| formula | symmetry | method | volume [Å^3/atom] | measured |
|---|---|---|---|---|
| TiVMo4 | C2/m | r²SCAN | 15.2 | - |
| Au2CuKS2 | C2/m, No. 12 | r²SCAN+rVV10 | 24.1 | - |
| B8S16 | P21/c, No. 14 | r²SCAN+rVV10 | 20.8 | volume = 21.33 Å³/atom (diffraction) |
| CrInCl3 | Pm-3m, No. 221 | r²SCAN+U | 24.3 | - |
| BeCdTe2 | Cm, No. 8 | r²SCAN+rVV10 | 27.9 | - |
| FeCrYSi2 | I-4m2, No. 119 | r²SCAN | 15.8 | - |
| Cr2Al7Y2Ca4SiO24 | P1, No. 1 | r²SCAN+U | 10.9 | - |
| ReLiF6 | R-3, No. 148 | r²SCAN | 12.6 | - |
| AlCsP2S7 | C2, No. 5 | r²SCAN+rVV10 | 24.8 | - |
| K2LiRhBr6 | P-3m1 | r²SCAN+rVV10 | 28.3 | - |
| ScY2Cs3Se6 | C2/m, No. 12 | r²SCAN+rVV10 | 30.9 | - |
| BiMg3Sb | P21/m, No. 11 | r²SCAN+rVV10 | 29.6 | - |
| In3Ti | I4/mmm, No. 139 | r²SCAN | 21.0 | - |
| Al4AuPd3Ca2 | P-4m2, No. 115 | r²SCAN | 19.3 | - |
| Ti2MoAu | P4/mmm | r²SCAN | 16.2 | - |
| CaRbPSe4 | P21/m, No. 11 | r²SCAN+rVV10 | 28.9 | - |
| IrCo2Ti6 | Immm, No. 71 | r²SCAN | 15.1 | - |
| Ti3Br7Cl | Cm, No. 8 | r²SCAN+U+rVV10 | 27.0 | - |
| BiAtCl4 | C2/c, No. 15 | r²SCAN+rVV10 | 39.3 | - |
| IrLa8As3Te4 | R-3m, No. 166 | r²SCAN+rVV10 | 31.4 | - |
| Co2FeMgC | C2/m, No. 12 | r²SCAN | 11.3 | - |
| Fe2CrI8 | Cm | r²SCAN+U+rVV10 | 37.1 | - |
| Pd6GeAs2 | P-62m | r²SCAN | 15.4 | - |
| Cr3O8 | C2/m | r²SCAN+U+rVV10 | 12.4 | - |
| Pd4Pt2B | Fddd | r²SCAN | 14.1 | - |
| C14H9Cl2N | P-1, No. 2 | r²SCAN+rVV10 | 10.6 | - |
| Nb7Mg5La3Ba9O36 | Pmm2, No. 25 | r²SCAN | 13.5 | - |
| In3SbTe6 | P21/m, No. 11 | r²SCAN+rVV10 | 32.6 | - |
| C13H20O5 | P21, No. 4 | r²SCAN+rVV10 | 7.9 | - |
| VBe2BaF8 | R-3, No. 148 | r²SCAN+U | 12.2 | - |
| Bi3Ca10Sb3 | P-62m, No. 189 | r²SCAN+rVV10 | 31.2 | - |
| ZnCuNiCa | R3m, No. 160 | r²SCAN | 18.2 | - |